1. Ga₂Al₂SbAs₃ (Pmm2): HSE06 calculated minimum direct band gap 1.333 eV
2. Sn₂Hf₃S₅Se₅ (P3m1): SOGGA calculated minimum direct band gap 1.209 eV
3. KClF2 (P63/mmc): DD-r²SCANH calculated minimum direct band gap 8.750 eV
4. VScO₄ (C2/m): evGW0@r²SCAN calculated minimum direct band gap 4.719 eV [experiment: VScO4 (I41/amd): optical gap 3.49 eV (77 K, lowest band of the luminescence excitation spectrum)]
5. rock-salt CdS (Fm-3m), +2% biaxial strain in the (001) plane: evGW@r²SCAN calculated minimum direct band gap 2.693 eV [experiment: unstrained CdS (P63mc): band gap 2.4 eV (bulk)]
6. Cd₅MgSe₆ (R3): AM05 calculated minimum direct band gap 0.907 eV
7. CdZnMg₂Se₄ (Cm), ε_biax = +2% in the (010) plane: HISS calculated minimum direct band gap 2.780 eV
8. InBaP (P3m1): HSE06 calculated minimum direct band gap 0.817 eV
9. Li₂O (P4₂/mnm): PBE0 calculated minimum direct band gap 5.933 eV
10. KHI₂ (I4/mcm), ε_biax = +1.5% in the (001) plane: HSE06 calculated minimum direct band gap 4.660 eV, strain energy 1.138 meV/atom, mean in-plane stress σ∥ (positive = tensile) 0.366 GPa
11. Al₂ScYN₄ (C2/m), ε_biax = -1.2% in the (010) plane: HSE06 calculated minimum direct band gap 2.812 eV
12. Cu₄Cs₄Te₃Se (Cm), uniaxial ε_[100] = -4.5%, ε⊥ = 0: evGW@r²SCAN calculated minimum direct band gap 2.267 eV